## PbZrO3 (space group Pbam)
DD-PBE0 results
computed bandgap: 4.10 eV

## tetragonal Zr2PtNi3Si4 (space group P-4m2, No. 115)
SCAN results
remark: doubtful: it includes the strain energy of another functional's geometry
ΔEf: -0.95 eV per atom

## Sc2Al3SiGe (space group P-1), +4.5% biaxial strain in the (001) plane
HSE03 results
computed bandgap: 0.00 eV

## monoclinic InBiSe2 (space group Pm, No. 6)
HSE06 results
remark: doubtful: it includes the strain energy of another functional's geometry
configurational energy relative to the ordered R3m structure containing 40% unlike pairs: 87.26 meV atom⁻¹

## monoclinic BaNa2GeSSe3 (space group Cm, No. 8), (001)-plane biaxial strain: +2%, cell clamped out of plane
LMBJ results
directionally averaged hole effective mass (harmonic mean): 1.372 m0

## tetragonal Cd4MnPd5 (space group P4/mmm, No. 123), ferromagnetic configuration
HSE06 results
cell volume per atom: 16.8 A^3/atom

## tetragonal Zn7CuO8 (space group P4/mmm, No. 123), (110) plane strained biaxially by -1%
PBEsol results
cell volume per atom: 9.5 A^3/atom

## trigonal Mg6SeS2Te3 (space group P31m, No. 157), (0001) plane strained biaxially by -0.5%
HSE06 results
computed bandgap: 2.43 eV

## Ru5Pt2Si2Ge2 (space group P3m1)
PET-OMat-S (machine-learned potential) results
ΔEf: -0.20 eV per atom

## hexagonal Mo3Ir2Ni (space group P-6m2, No. 187)
PET-OMat-S (machine-learned potential) results
shear modulus (VRH average): 97.47 GPa
aggregate Young's modulus Y (VRH): 259.1 GPa
single-crystal elastic constant C11: 356.6 GPa
single-crystal elastic constant C12: 224.3 GPa
single-crystal elastic constant C13: 157.7 GPa
single-crystal elastic constant C33: 483.7 GPa

## HgIn4As4S (space group R3m)
PET-OMAD-S (machine-learned potential) results
bulk modulus: 54 GPa

## hexagonal Fe2BC (space group P-6m2, No. 187)
PBEsol results
cell volume per atom: 7.8 A^3/atom

## SrAg3Ga (space group I4mm)
MACE-MPA-0 (machine-learned potential) results
remark: doubtful: it relaxed to a cell whose proportions differ from the given one's by over 8%
single-crystal elastic constant C44: 14.47 GPa
Hill-averaged Poisson ratio: 0.391
vL (polycrystal): 2.959 km/s
vt (polycrystal): 1.251 km/s
Debye temperature derived from elastic moduli: 146.9 K

## cubic Kr (space group Im-3m, No. 229), at p = 1.5 GPa
LDA results
computed minimum direct band gap: 6.781 eV
measured: Kr (solid, Fm-3m) at ambient pressure: band gap 11.61 eV

## tetragonal In3AlAs2Sb2 (space group P-4m2, No. 115), in the In3AlP2Sb2 lattice
evGW0@r2SCAN results
computed minimum direct band gap: 0.979 eV

## LaTaN2O (space group Fmmm), +1.5% uniaxial strain along [100]
r2SCAN results
strain-induced change in total energy: 2.974 meV atom⁻¹
longitudinal stress in uniaxial tension (+) or compression (−): 4.973 GPa

## triclinic C12H10CuN12 (space group P-1, No. 2), (001) plane strained biaxially by -1.5%
PBE0-1/3 results
maximum site-projected spin moment: 0.784 μB

## tetragonal RuIrNi3Al5 (space group P4mm, No. 99)
SCAN results
N(E) within ~0.2 eV of EF: 0.426 states/eV per atom

## LaZr2Ir2 (space group I4/mmm)
LDA results
N(E) within ~0.2 eV of EF: 0.770 states/eV per atom

## rhombohedral Al5P2BiSb2 (space group R3m, No. 160)
r2SCAN results
remark: doubtful
electron effective mass: 0.24 m0

## orthorhombic Ag12CuAu (space group Cmmm, No. 65), uniaxial [100] strain of +0.5%
r2SCAN results
cell volume per atom: 16.9 A^3/atom

## monoclinic C6H4BrNO (space group P2_1, No. 4)
r2SCAN+D3(BJ) results
cell volume per atom: 11.9 A^3/atom
measured: volume 11.84 Å³/atom (100 K, diffraction)

## tetragonal CaAl2S4 (space group I422, No. 97), uniaxial [100] strain of -0.8%
HSE06 results
remark: doubtful
directionally averaged hole effective mass (harmonic mean): 1.031 m0

## tetragonal MgBi2O6 (space group P4_2/mnm, No. 136), uniaxial [110] strain of -1.5%
r2SCAN results
cell volume per atom: 12.6 A^3/atom